Computed values

Q: What does r²SCAN give for potassium niobium oxide (Amm2)?
A: The cell parameter a is 3.966 angstrom, the lattice constant b is 5.715 angstrom, the c is 5.741 angstrom, the ρ is 4.594 g/cc, the mean nearest-neighbor separation is 2.071 angstrom and the shortest O–neighbor distance in the first coordination shell is 1.873 angstrom.
Experiment gives it a = 4.007 Å (perovskite, on the paper's own axes) and a density of 4.59 g/cm³ (298 K).

Q: What does PBEsol give for TaRuCoZn (F-43m) (remark: doubtful)?
A: The intrinsic resistivity at 300 K is 14.8 uOhm cm.

Q: What does r2SCANh give for manganese(II) telluride (Cmc2_1)?
A: The V/N is 32.1 Å³ per atom.
When MnTe (P63/mmc) is measured, the volume is 24.89 Å³/atom (diffraction).

Q: What does r²SCAN give for kesterite Ag2ZnSiS4?
A: The V/N is 20.8 Å³ per atom.